DFT results

rigid-ion Morse (force field) gives SnGeSi2O8 (Pmmm) a Voigt–Reuss–Hill shear modulus of 131.1 GPa and an E_VRH of 340.0 GPa.
vdW-DF-cx gives BiMnNa (P4/nmm, no. 129) ((110) biaxial strain, ε = -0.75%) a calculated bandgap energy of 0.4 eV.
rVV10 gives Al4TeSeS2 (P3m1, no. 156) a calculated direct band gap of 1.063 eV.
MACE-MPA-0 (machine-learned potential) predicts that SnGe4Te5 (I4/mmm, no. 139) has an average volume per atom of 28 A^3/atom.
LDA predicts that ZnSnSe2 (P-6m2, no. 187) has an average volume per atom of 29 A^3/atom.
As measured, PdCu3 (P4mm) at ambient pressure has a volume of 12.61 Å³/atom (diffraction). MEAM (force field) gives one-dimensional long-period superstructure PdCu3 (P4/mmm) (at 1.5 GPa) an average volume per atom of 12 A^3/atom.
r²SCAN predicts that Pt2Cu3 (P-3m1) (remark: doubtful) has a N(E) within ~0.2 eV of EF of 0.655 states/eV per atom.
PBEsol gives InAsO4 (P3121, no. 152) a me* of 0.37 m_0.
PET-MAD-S 1.6 (machine-learned potential) predicts that rhombohedral perovskite TiHgO3 (R-3c, no. 167) (+2% strain applied along the [1-100] axis) has an energy difference ΔE with respect to the unstrained lattice of 3.251 meV per atom and a stress along the uniaxial loading direction (positive for tension) of 4.564 GPa.
PBEsol predicts that zinc-blende CdS (ε = +3% along [001], all other strain components zero) has a lowest ω_opt(Γ) (< 0 if imaginary) of 219.8 cm⁻¹.
r²SCAN predicts that AlTi4Si3 (I4/mmm, no. 139) has an average volume per atom of 15 A^3/atom.
In the lab, MnO2 (cryptomelane, α, I4/m) shows a density of 4230 kg/m³, or 4.23 g/cm³. r²SCAN gives α-MnO2 (ferromagnetic (001) sheets with alternating magnetization) a density ρ of 4.295 g/cm³ and a nearest-neighbor distance averaged over all atoms of 1.881 Å.
PBEsol gives AlIn4P5 (Imm2, no. 44) (at 6 gigapascals) an average volume per atom of 23 A^3/atom.
PBE predicts that LuMgKN2 (P-4m2, no. 115) (at 3 gigapascals) has a me* of 0.32 m_0.
LDA gives InGaS2 (P63mc) (remark: without LO-TO splitting) a highest phonon wavenumber at q = 0 (without LO–TO splitting) of 335 cm⁻¹.
PBEsol predicts that HfBe5 (P6/mmm, no. 191) has an average volume per atom of 10 A^3/atom.